DFT results

Experiment gives undoped Cs2O (R-3m) a band gap of 2.0 eV. At the r²SCAN level, Cl<sub>O</sub> in caesium oxide [Pnnm] (1/8 substitution) shows a calculated widest gap near the Fermi level of 0.537 eV and a calculated gap between filled and empty levels of 0.000 eV.
At the HSE06@PBE level, Cs<sub>2</sub>YAgF<sub>6</sub> [Fm-3m] shows a calculated widest gap near the Fermi level of 5.316 eV and a calculated gap between filled and empty levels of 5.316 eV.
At the HSE06 level, neutral Si<sub>C</sub> (site 4 of 5) in SnSi<sub>4</sub>C<sub>5</sub> [P3m1] (supercell size: 40 atoms) shows a calculated widest gap near the Fermi level of 1.128 eV and a calculated gap between filled and empty levels of 1.128 eV.
Measurements on Ga2AlN3 (alloy, P63mc) find a band gap of 4.09 eV (film, photoluminescence peak). According to HSE06@PBE, Ga<sub>2</sub>AlN<sub>3</sub> [Cm] has a calculated widest gap near the Fermi level of 3.654 eV and a calculated gap between filled and empty levels of 3.654 eV.